Calculated properties

Formula, Symmetry, System, Method, Remark, net magnetic moment μ [μB/atom], experiment
CrSb2, Pnn2, +1% uniaxial strain along [100], DFT-LDA, -, 0.00, unstrained CrSb2 (I4/mcm): saturation moment per atom 0.4 μB (saturation moment)
Ti2FeIr2PdZnGa, I212121, +1.2% uniaxial strain along [100], r2SCAN meta-GGA, -, 0.06, -
Tm2O2Se, P-3m1, on the lattice of Tm2O2S, DFT (PBEsol), -, 0.78, -
TiHf2VO8, C222, -1% biaxial strain in the (100) plane, HSE12, -, 0.08, -
Dy2O3, P-3m1, on the lattice of Pm2O3, GAM, doubtful: the cell isn't fully relaxed, 2.00, -
Mn3PtNi2, Pmma, -, rev-vdW-DF2+SOC, -, 2.12, -
Pt2Co3, P-3m1, -, DFT (PBEsol), -, 1.29, -
NbCo2, P63/mmc, -3% biaxial strain in the (10-10) plane, r2SCAN meta-GGA, -, 1.19, -
CdMnTe2, Cm, "+2% biaxial strain in the (001) plane, other dimensions held", DFT-LDA, -, 0.00, -
Sr2CoO3Cl, P4/nmm, spins ferromagnetic, HSE06 hybrid DFT, "doubtful: the run may have ended in a false, metastable or unconverged electronic or spin state", 0.37, -
GdNbO4, C2/c, +1% biaxial strain in the (001) plane, HSE06 hybrid DFT, -, 1.17, -
Mg2CoCuN2, Pmmm, -, r2SCAN meta-GGA, -, 0.00, -